DFT results

When ZrB (space group Pnma) is calculated with HSE06, the density of states within about 0.2 eV of the Fermi level is 0.398 states/eV per atom, the shear modulus (Hill average) is 162.1 GPa, the Young's modulus (Hill average) is 378.8 GPa, the Poisson's ratio (Hill average) is 0.168, the longitudinal speed of sound in a polycrystal is 8.033 km/s and the transverse speed of sound in a polycrystal is 5.073 km/s.

We ran r2SCANh on tetragonal InTe (space group I4/mcm) and found that its volume is 33.2 Å³ per atom. When InTe (Fm-3m) is measured, the volume is 29.22 Å³/atom (diffraction).

When Zr4CuAl (space group P4/mmm) is calculated with PET-OMat-S (machine-learned potential), the lowest optical phonon at the zone centre (negative if imaginary) is 84.31 cm⁻¹.

When delafossite LaCuO2 (space group R-3m) (+1.6% biaxial strain in the (10-10) plane) is calculated with r2SCAN+D4, the energy relative to the unstrained cell is 5.420 meV/atom and the mean in-plane stress, positive in tension is 2.979 GPa.

When Sc2Re2BC2 (space group P1) is calculated with HSE06, the density of states within about 0.4 eV of the Fermi level is 0.286 states/eV per atom.

When MgGa₂Te₄ (space group Ama2) is calculated with PBEsol, the onset of strong absorption (10 per μm) is 1.653 eV, the reflectance at 589 nm is 33.75 %, the refractive index at 589 nm is 3.450, the extinction coefficient at 589 nm is 1.013, the refractive index at 193 nm is 1.256 and the extinction coefficient at 193 nm is 2.260.

When WTa2Al8 (space group C2/m) is calculated with PET-MAD-S 1.6 (machine-learned potential), the shear modulus (Hill average) is 95.07 GPa, the Young's modulus (Hill average) is 231.2 GPa, the Poisson's ratio (Hill average) is 0.216, the longitudinal speed of sound in a polycrystal is 5.933 km/s, the transverse speed of sound in a polycrystal is 3.572 km/s and the elastic Debye temperature is 472.4 K.

When MgCu₂O₃ (space group Pmmn) (-0.5% uniaxial strain parallel to [100]) is calculated with r2SCAN, the longest distance from Cu to its first shell of neighbours is 2.011 Å and the mean transverse strain is 0.180 %.